{"compound": "Sc2Al2C2Ge", "space_group": "R3m, No. 160", "method": "SevenNet-0 (machine-learned potential)", "volume [Å³/atom]": 16.3}
{"compound": "HfNb3", "space_group": "P2/m, No. 10", "method": "r2SCAN", "calculated band gap [eV]": 0.00}
{"compound": "FeB-type TiSi", "space_group": "Pnma", "system": "at 7.5 GPa", "method": "PBE", "density of states within about 0.2 eV of the Fermi level [states/eV per atom]": 0.277}
{"compound": "alpha-Li3N", "system": "ε_biax = +0.5% in the (0001) plane", "method": "AM05", "hole mass (harmonic mean over directions) [m_e]": 1.374, "energy relative to the unstrained cell [meV/atom]": 0.271, "mean in-plane stress, positive in tension [GPa]": 0.744}
{"compound": "BaSrTi2O6", "space_group": "Pm, No. 6", "method": "TPSS", "remark": "doubtful", "hole mass (harmonic mean over directions) [m_e]": 1.141}
{"compound": "NaPO3", "space_group": "R-3c, No. 167", "system": "ε_biax = +3% in the (0001) plane", "method": "PBE", "energy relative to the unstrained cell [meV/atom]": 4.917, "mean in-plane stress, positive in tension [GPa]": 1.877}
{"compound": "Y2Fe5Ni5", "space_group": "Amm2, No. 38", "method": "PBE", "volume [Å³/atom]": 14.2}
{"compound": "ZnSnPSb", "space_group": "I212121, No. 24", "method": "PBEsol", "lowest optical phonon at the zone centre (negative if imaginary) [cm⁻¹]": 55.63}
{"compound": "AlBNP", "space_group": "P3m1, No. 156", "system": "using the AlBNAs cell parameters", "method": "PBEsol", "shear modulus (Hill average) [GPa]": 106.2, "Young's modulus (Hill average) [GPa]": 247.3, "elastic constant C11 [GPa]": 299.4, "elastic constant C12 [GPa]": 41.69, "elastic constant C13 [GPa]": 28.94}
{"compound": "C1b MnPtSn", "system": "ε_biax = +1% in the (111) plane", "method": "PBEsol", "lattice constant a [Å]": 6.135, "density [g/cm³]": 10.61, "mean distance to the nearest neighbour [Å]": 2.640, "shortest distance from Mn to its first shell of neighbours [Å]": 2.636, "longest distance from Mn to its first shell of neighbours [Å]": 2.664, "strain normal to the (111) plane [%]": -1.187, "experimental value": "unstrained MnPtSn (cubic half-Heusler, F-43m): a = 6.25 Å (300 K, powder XRD)"}
{"compound": "AuAlS2", "space_group": "P-3m1", "method": "PBEsol", "formation energy [eV/atom]": -0.42}
{"compound": "Mg5STe4", "space_group": "R3m, No. 160", "method": "PBE", "formation energy [eV/atom]": -0.94}
{"compound": "MnFeNi6", "space_group": "P4/mmm, No. 123", "system": "+2.4% [001] uniaxial strain", "method": "PBE", "lattice constant a [Å]": 4.986, "lattice constant c [Å]": 3.647, "density [g/cm³]": 8.478, "mean distance to the nearest neighbour [Å]": 2.482, "shortest distance from Fe to its first shell of neighbours [Å]": 2.493, "longest distance from Fe to its first shell of neighbours [Å]": 2.525}
{"compound": "Au5Sn", "space_group": "R32, No. 155", "method": "r2SCAN", "remark": "doubtful: it includes the strain energy of another functional's geometry", "formation energy [eV/atom]": -0.01, "experimental value": "formation enthalpy -34.8 kJ/mol (ζ′, hcp)"}
{"compound": "TaNbC2", "space_group": "R-3m", "system": "+1.5% biaxial strain in the (0001) plane", "method": "PET-MAD-S 1.6 (machine-learned potential)", "energy relative to the unstrained cell [meV/atom]": 5.200, "mean in-plane stress, positive in tension [GPa]": 5.084}
{"compound": "PbZnSe2", "space_group": "P-6m2", "system": "at 1 GPa", "method": "rev-vdW-DF2", "lattice constant a [Å]": 4.023, "lattice constant c [Å]": 16.99, "density [g/cm³]": 6.002, "mean distance to the nearest neighbour [Å]": 2.570, "shortest distance from Pb to its first shell of neighbours [Å]": 2.812, "longest distance from Pb to its first shell of neighbours [Å]": 2.812}
{"compound": "defect chalcopyrite HgGa2Se4", "system": "ε_biax = -3% in the (110) plane, all other strains zero", "method": "GLLB-SC", "calculated smallest direct gap [eV]": 1.804, "experimental value": "unstrained HgGa2Se4 (thiogallate, I-4): smallest direct gap 1.95 eV (300 K, optical)"}
{"compound": "Li16Nb2N8O", "space_group": "R-3, No. 148", "method": "PBEsol", "volume [Å³/atom]": 9.7}
{"compound": "HfCoSi", "space_group": "F-43m, No. 216", "system": "ε_biax = -2.25% in the (110) plane", "method": "revTPSS", "calculated band gap [eV]": 0.00}
{"compound": "MnP-type FeAs", "space_group": "Pnma", "system": "-1.6% biaxial strain in the (001) plane", "method": "MACE-MPA-0 (machine-learned potential)", "energy relative to the unstrained cell [meV/atom]": 5.855, "mean in-plane stress, positive in tension [GPa]": -4.682}
{"compound": "Li2CoCuO4", "space_group": "I-4m2, No. 119", "method": "PBEsol", "density of states within about 0.2 eV of the Fermi level [states/eV per atom]": 0.620, "spin polarisation near the Fermi level [%]": -44.68}
{"compound": "Al2ZnO4", "space_group": "R3m, No. 160", "method": "MACE-MPA-0 (machine-learned potential)", "formation energy [eV/atom]": -2.63, "experimental value": "Al2ZnO4 (cubic, Fd-3m): formation enthalpy -2071.1 kJ/mol (298 K)"}
{"compound": "MoCo3", "space_group": "Pm-3m", "method": "PBE", "bulk modulus [GPa]": 259}
{"compound": "MnCo7", "space_group": "Cmm2, No. 35", "method": "MACE-MPA-0 (machine-learned potential)", "volume [Å³/atom]": 11.0}